Relaxed structures from a DFT study of interstitial Ru in HfS2 (P-3m1)

They can include metastable forms and reference structures, such as a clean host or a free molecule. Learned potentials proposed many of the starting structures, and made any amorphous part.

A periodic cell (Hf18RuS36, charge +1, atomic moments summing to 0.7 μB), relaxed in r2SCAN+rVV10 with forces of up to 0.12 eV/Å left:
55
Lattice="10.8913 0 0 5.4457 9.4321 0 0 0 11.7602" pbc="T T T"
Hf 10.857 6.278 0.07
S 7.254 8.369 1.342
S 14.455 8.371 1.336
S 3.617 2.111 1.376
S 7.219 2.101 1.361
S 10.855 2.106 1.37
S 5.416 5.236 1.363
S 9.018 5.238 1.407
S 12.703 5.239 1.416
S 10.864 8.41 1.41
S 1.791 1.05 4.518
S 5.446 1.054 4.524
S 9.082 1.059 4.534
S 10.884 4.183 4.483
S 5.439 7.356 4.531
S 9.043 7.355 4.477
S 12.728 7.355 4.487
S 3.6 4.224 4.552
S 7.291 4.221 4.559
Hf 10.889 6.314 5.823
Hf 3.615 0.019 5.937
Hf 12.686 3.132 5.942
Hf 7.261 0.014 5.96
Hf 10.885 0.007 5.985
Hf 9.089 3.132 5.955
Hf 5.437 3.15 5.951
Hf 7.246 6.328 5.951
Hf 14.529 6.321 5.966
S 3.614 2.107 7.374
S 7.258 2.109 7.38
S 10.891 2.115 7.404
S 5.442 5.252 7.374
S 9.129 5.278 7.439
S 12.643 5.275 7.414
S 10.88 8.338 7.399
S 7.271 8.39 7.395
S 14.5 8.385 7.398
Ru 10.873 6.297 8.827
S 9.102 7.318 10.241
S 12.616 7.315 10.216
S 5.41 1.045 10.251
S 1.794 1.053 10.281
S 9.042 1.053 10.274
S 3.584 4.203 10.259
S 7.246 4.207 10.257
S 10.865 4.255 10.255
S 5.413 7.341 10.279
Hf 3.614 0.029 11.712
Hf 7.212 0.03 11.699
Hf 10.862 0.01 11.703
Hf 9.04 3.147 11.695
Hf 12.685 3.143 11.717
Hf 5.415 3.152 11.67
Hf 7.217 6.272 11.689
Hf 14.501 6.265 11.703
